## Ca2In2S5 (P-3m1, No. 164), -1.6% biaxial strain in the (0001) plane
vdW-DF2 results
volume: 26.7 Å3/atom

## L12 TaRh3 (Pm-3m), -2.4% uniaxial strain along [001]
DFT-r2SCAN results
lowest q = 0 optical phonon frequency ν_opt (minus sign if imaginary): 124.3 cm⁻¹

## CaHgCl2 (R-3m, No. 166)
DFT-PBEsol results
theoretical minimum direct band gap: 3.322 eV

## stannite Cu2CdSnS4, at 3 GPa
revPBE0 results
theoretical minimum direct band gap: 1.985 eV
lab value: Cu2CdSnS4 (stannite, I-42m) at ambient pressure: band gap = 1.29 eV (direct)

## IrAgCu3 (Cm, No. 8)
PET-OMAD-S (machine-learned potential) results
lowest q = 0 optical phonon frequency ν_opt (minus sign if imaginary): 52.53 cm⁻¹

## D022 TaPt3 (I4/mmm, No. 139)
DFT-PBEsol results
K0: 295 GPa

## hcp Ar (P63/mmc, No. 194)
PET-OMat-S+D3(BJ) (machine-learned potential) results
remark: without LO-TO splitting
highest-frequency Γ mode without LO–TO splitting: 64 cm⁻¹

## ThCr2Si2-type LaCo2P2 (I4/mmm, No. 139), at 4 GPa
DFT (LDA) results
average DOS within approximately ±0.2 eV of the Fermi level: 0.820 states/eV per atom
spin polarisation near the Fermi level: 17.92 %
largest atomic spin magnetic moment: 0.411 Bohr magnetons
lab value: LaCo2P2 (tetragonal ThCr2Si2-type, I4/mmm) at ambient pressure: ordered moment = 0.44 μB (for Co, neutron powder diffraction)

## BaCu2P4 (Fddd, No. 70)
DFT-PBEsol results
remark: without LO-TO splitting
highest-frequency Γ mode without LO–TO splitting: 441 cm⁻¹

## Na2TlSbSe4 (I-42m, No. 121)
DFT-r2SCAN results
E_form: -0.71 eV per atom

## BaFe2C2 (I4/mmm)
DFT-HSE06 results
remark: without LO-TO splitting
highest-frequency Γ mode without LO–TO splitting: 608 cm⁻¹

## MgCd2ZnTe4 (R3m)
DFT-PBEsol results
remark: without LO-TO splitting
highest-frequency Γ mode without LO–TO splitting: 266 cm⁻¹

## SnTe2 (P63/mmc, No. 194), on the lattice of TiTe2
DFT (LDA) results
lowest q = 0 optical phonon frequency ν_opt (minus sign if imaginary): 44.04 cm⁻¹

## Ca3BSbO3 (P63/mmc)
DFT-PBEsol results
remark: without LO-TO splitting
highest-frequency Γ mode without LO–TO splitting: 1263 cm⁻¹

## Pb4SeTe3 (P4/mmm), +3% biaxial strain in the (110) plane
MACE-MPA-0 (machine-learned potential) results
energy relative to the unstrained structure: 17.26 meV per atom
average in-plane stress (tensile positive): 2.508 GPa

## Al4Se3S3 (Cm), -0.5% uniaxial strain along [001]
rVV10 results
theoretical Eg: 1.53 eV

## MnGa2Se4 (I-4), -3.6% biaxial strain in the (001) plane, other dimensions held
DFT-HSE06 results
remark: without LO-TO splitting
highest-frequency Γ mode without LO–TO splitting: 270 cm⁻¹
lab value: unstrained MnGa2Se4 (I-4): highest zone-centre phonon = 255.3 cm⁻¹ (single crystal, 295 K, polarised Raman)

## K2PdO2 (Cmc21, No. 36)
SevenNet-0 (machine-learned potential) results
volume: 17.4 Å3/atom

## CaLaLiS3 (C2/m, No. 12)
DFT-PBEsol results
remark: without LO-TO splitting
highest-frequency Γ mode without LO–TO splitting: 393 cm⁻¹

## CuLi (Pm-3m)
DFT-r2SCAN results
remark: doubtful; without LO-TO splitting
highest-frequency Γ mode without LO–TO splitting: 392 cm⁻¹

## Mg3Zn2S4Te (P1, No. 1)
DFT (LDA) results
average electron effective mass: 0.18 m_e

## L10 AuCu (P4/mmm), +1% uniaxial strain along [100]
DFT-r2SCAN results
volume: 14.6 Å3/atom
lab value: unstrained AuCu (P4/mmm): volume = 14.39 Å³/atom (diffraction)

## Y4In3GaSe2 (Pm, No. 6), +2.4% uniaxial strain along [010], other dimensions held
DFT-PBEsol results
lowest q = 0 optical phonon frequency ν_opt (minus sign if imaginary): 51.92 cm⁻¹

## Cu3Au-type HfIr3, at 2 GPa
rSCAN results
volume: 15.2 Å3/atom
lab value: HfIr3 (Pm-3m) at ambient pressure: volume = 15.23 Å³/atom (diffraction)

## Mg4ZnO5 (I4/mmm, No. 139), +2.4% biaxial strain in the (001) plane
rigid-ion Morse (force field) results
volume: 9.7 Å3/atom

## La3CuGa2 (P4/mmm, No. 123)
DFT-HSE06 results
average DOS within approximately ±0.4 eV of the Fermi level: 0.638 states/eV per atom
highest phonon frequency at q = 0 for the cell used in the calculation: 155.5 cm⁻¹

## akimotoite (MgSiO3) (R-3), +6.75% shear strain between [11-20] and [0001]
r²SCAN+D3(BJ) results
energy relative to the unstrained structure: 14.27 meV per atom
τ: 7.771 GPa

## In2Al5As7 (I-4m2, No. 119)
DFT-r2SCAN results
remark: without LO-TO splitting
highest-frequency Γ mode without LO–TO splitting: 382 cm⁻¹

## LiPbNO (R3m, No. 160)
r²SCANh results
theoretical Eg: 0.63 eV

## AgPd (P4/mmm, No. 123), 3 + 3 superlattice
DFT-PBEsol results
basal-plane ρe-ph at room temperature: 8.701 μΩ-cm
300 K lattice-scattering resistivity along c: 10.99 μΩ-cm
λ: 0.273
conduction-electron mean free path at room temperature: 15.45 nm

## WSi (P4/nmm)
GW (G0W0@PBEsol) results
average DOS within approximately ±0.2 eV of the Fermi level: 0.238 states/eV per atom
average vF: 4.949 10⁵ m/s

## YIn4N5 (I-4m2, No. 119)
DFT-HSE06 results
volume: 16.0 Å3/atom